Calculated properties

Task: estimate the r2SCAN meta-GGA result for Cu2Mg2Sr in C2/m, #12.
Answer: formation energy -0.07 eV/atom

Q: What does DD-r2SCANH with spin-orbit coupling give for WCaBa2O6 in I4/m, #87?
A: The calculated band gap is 5.28 eV.
Measurements on it find a band gap of 3.6 eV (powder, diffuse reflectance).

Task: estimate the r2SCAN meta-GGA result for Ni21B6Sb2 in Fm-3m, #225.
Answer: density 8.86 g/cm³, energy above competing phases -7 meV/atom, cohesive energy 5.07 eV/atom and states at Fermi level 0.61 per eV per atom

Q: What does r2SCAN+rVV10 give for Tl2YBa in P4/mmm, #123?
A: The volume is 31.5 Å³/atom.

Task: estimate the r2SCAN+rVV10 result for the point defect V_Bi⁰ in Bi3Au2 in P63/mmc, #194.
Answer: change of the net moment by a vacancy 0.00 μB

Task: estimate the HSE06 hybrid DFT result for NbNaN2 in R-3m, #166.
Answer: calculated least direct gap 2.22 eV and calculated band gap with spin-orbit coupling 1.88 eV

Task: estimate the r2SCAN+rVV10 result for Sn23TiGe8Te32 in Cm, #8.
Answer: formation energy -0.22 eV/atom

Q: What does HSE06 hybrid DFT give for PdHf4C3 in R-3m, #166?
A: The formation energy is -0.94 eV/atom.